PBEsol+SOC predicts that Co2Mg3 (P-3m1, No. 164) (with the lattice vectors of Co2In3) has a total magnetic moment per atom of 0.40 μ_B/atom. DFT-HSE06 predicts that wolframite-type NiMoO4 (P2/c) (+1.6% uniaxial strain along [010]) has a total magnetic moment per atom of 0.33 μ_B/atom. HSEsol predicts that LaMn3O4 (Pm-3n, No. 223) has a total magnetic moment per atom of 1.75 μ_B/atom. BEEF-vdW gives Ti2Cu3Ga (Cmmm, No. 65) a total magnetic moment per atom of 0.36 μ_B/atom. DFT (LDA) predicts that CrAs2Se6 (R3, No. 146) (+1.6% (0001) biaxial strain) (remark: doubtful: the run may have ended in a false, metastable or unconverged electronic or spin state) has a total magnetic moment per atom of 0.00 μ_B/atom. OFR2 predicts that NpSi3 (P4/mmm, No. 123) (+2.4% (001) biaxial strain) has a total magnetic moment per atom of 0.00 μ_B/atom. HSE12s predicts that MnIrCoPb (F-43m, No. 216) (with the lattice vectors of MnIrCoGe) has a total magnetic moment per atom of 1.41 μ_B/atom. r2SCAN+D3(BJ) gives O (P42/mnm, No. 136) (P = 1.5 GPa) a total magnetic moment per atom of 1.00 μ_B/atom. HSE06+D3(BJ) gives HfTiVTe6 (P3m1, No. 156) (+0.8% (0001) biaxial strain) (remark: doubtful: the cells may be in different spin or electronic states, so their differences needn't come from the stated change) a total magnetic moment per atom of 0.13 μ_B/atom. DFT-PBEsol predicts that O3-LiCrO2 (-1.6% uniaxial deformation along [0001]) (remark: not the ground state) has a total magnetic moment per atom of 0.75 μ_B/atom. DFT-HSE06 predicts that Cd3MnS3Se (Amm2, No. 38) (+2% (001) biaxial strain) has a total magnetic moment per atom of 0.62 μ_B/atom. DFT-HSE06 gives Ca2RuCuO6 (R3, No. 146) (remark: doubtful) a total magnetic moment per atom of 0.10 μ_B/atom. r2SCAN+D3(BJ) gives NbVI6 (P-31m, No. 162) (-1.5% uniaxial deformation along [11-20]) a total magnetic moment per atom of 0.25 μ_B/atom. DFT-r2SCAN gives Ru4Co2PtNi (Amm2, No. 38) a total magnetic moment per atom of 0.73 μ_B/atom. In experiments on unstrained MnB (Cmcm), the saturation moment per atom is 0.77 μB (10 K, vibrating-sample magnetometry). DFT-r2SCAN gives MnB (Cmcm, No. 63) (-1.6% (010) biaxial strain) a total magnetic moment per atom of 0.99 μ_B/atom. DFT-PBEsol predicts that Co2Nb3Ge4 (C2/m, No. 12) has a total magnetic moment per atom of 0.10 μ_B/atom. In the lab, unstrained Fe2CoGe (F-43m) shows a saturation moment per atom of 1.25 μB (polycrystal, 5 K, SQUID magnetometry at 5 T). rMS-RPBEl predicts that inverse Heusler Fe2CoGe (-1% uniaxial deformation along [001]) has a total magnetic moment per atom of 1.26 μ_B/atom. OFR2 predicts that Ca2Cr2O5 (P4/mmm, No. 123) (with the lattice vectors of Ca2Ti2O5) has a total magnetic moment per atom of 0.67 μ_B/atom. DD-r2SCANH gives C14H24N2NiO15P4 (C2/c, No. 15) (P = 1 GPa) a total magnetic moment per atom of 0.03 μ_B/atom. PBEsol+SOC predicts that DyInSe2 (R-3m, No. 166) has a total magnetic moment per atom of 1.18 μ_B/atom. PBEsol+U predicts that VGaF3 (Pm-3m, No. 221) has a total magnetic moment per atom of 0.00 μ_B/atom. Experimentally, unstrained Fe3Ge (Pm-3m) has a net moment of 1.65 μB/atom (by magnetisation measurements). DFT (LDA) gives Fe3Ge (Pm-3m) (-2% uniaxial strain along [001]) a total magnetic moment per atom of 1.40 μ_B/atom. DFT-r2SCAN gives Ni8In (I4/mmm, No. 139) (FM) a total magnetic moment per atom of 0.47 μ_B/atom. SCAN+rVV10 gives MgTiFe4 (F-43m, No. 216) (+1% uniaxial deformation along [111]) (remark: doubtful) a total magnetic moment per atom of 1.10 μ_B/atom.